Calculated properties

Compound & Space group & Functional & Remark & B/G & Longitudinal sound velocity [km s⁻¹] & Shear-wave speed c_s [km s⁻¹] & Mean sound velocity v_m [km s⁻¹] & Debye temperature θ_D [K] & Amorphous limit of the lattice thermal conductivity [W m-1 K-1] & measured \\
\hline
Cd2ZnS3 & Imm2 & r2SCAN & - & 3.03 & 4.54 & 2.17 & 2.44 & 255 & 0.61 & - \\
La2NiRh2Si3 & Amm2 & r2SCAN & metallic, and in good metals electrons carry most of the heat & 1.98 & 5.50 & 3.02 & 3.37 & 379 & 0.92 & - \\
Sc2TiCo3 & No. 65 & r2SCAN & metallic, and in good metals electrons carry most of the heat & 1.57 & 6.08 & 3.57 & 3.96 & 481 & 1.2 & - \\
CaSc3Ni8 & No. 160 & r2SCAN & metallic, and in good metals electrons carry most of the heat & 2.52 & 5.75 & 2.93 & 3.28 & 408 & 1.1 & - \\
cubic ZrAl3 & - & r2SCAN & metallic, and in good metals electrons carry most of the heat & 1.52 & 7.06 & 4.18 & 4.63 & 536 & 1.3 & ZrAl3 (I4/mmm): Debye temperature 577 K (single crystal, 295 K, from elastic constants, ultrasonic velocities) \\
argutite (GeO2) & - & r2SCAN & - & 1.69 & 8.50 & 4.89 & 5.43 & 768 & 2.3 & longitudinal speed of sound 8.56 km/s (rutile, 293 K, Hill average of single-crystal elastic constants, ultrasonic pulse), transverse speed of sound 4.9 km/s (rutile, 298 K), Debye temperature 870 K (tetragonal) \\
Ca3MgSe4 & No. 123 & r2SCAN+rVV10 & - & 1.46 & 5.25 & 3.14 & 3.47 & 356 & 0.76 & - \\
La3Sc4Ga4 & No. 71 & r2SCAN & metallic, and in good metals electrons carry most of the heat & 2.09 & 4.27 & 2.31 & 2.58 & 262 & 0.57 & - \\